* AgHg$_{2}$InTe$_{4}$ [I$\bar{4}$2m]: DFT (LDA) calculated band gap 0.00 eV
* H6O2ICl [R3m], -2% biaxial strain in the (0001) plane: optB88-vdW (remark: doubtful: it relaxed to a cell whose proportions differ from the given one's by over 8%) calculated band gap 4.83 eV
* TiHfPtSe6 [P312]: HSE03 calculated band gap 0.76 eV
* ordered In$_{0.25}$Al$_{0.75}$Sb [Cm]: DFT-HSE06 calculated band gap 1.53 eV
* potassium tellurate(VI) (K$_{2}$TeO$_{4}$) [I4/mmm]: DFT-HSE06 calculated band gap 3.09 eV
* ordered AgBr$_{0.2}$I$_{0.8}$ [I4/mmm], (110) biaxial strain, ε = +1%: DSH+SOC calculated band gap 2.30 eV
* HfZr2SiO8 [I-42m], at 10 GPa: DFT-PBEsol calculated band gap 4.12 eV
* Ti4MoAl [P4/mmm]: OFR2 calculated band gap 0.00 eV
* BaCa2Br6 [P-31m], +2.4% uniaxial strain along [0001], other dimensions held: DD-RSH-CAM calculated band gap 7.63 eV
* Cu3VS4 [P-43m]: revTPSS calculated band gap 0.00 eV [experiment: optical gap = 1.3 eV (at an unstated temperature, by infrared absorption)]
* CdSnAsSb [Cm]: r2SCAN+SOC calculated band gap 0.00 eV
* ordered Mg$_{0.8}$Zn$_{0.2}$O [R$\bar{3}$m], (0001) biaxial strain, ε = -1.6%: DFT-HSE06 calculated band gap 5.44 eV
* LiCdPTe$_{4}$ [I$\bar{4}$], -0.8% axial strain in the [110] direction: MGGAC calculated band gap 1.38 eV
* 3R-tungsten(IV) selenide [R3m]: HISS calculated band gap 1.59 eV [experiment: WSe2 (2H, P63/mmc): band gap = 1.3 eV (time-resolved ARPES)]
* Li6PO5Cl [F-43m]: DFT-r2SCAN calculated band gap 6.31 eV
* HfPtZn [P$\bar{6}$2m]: DFT-HSE06 calculated band gap 0.00 eV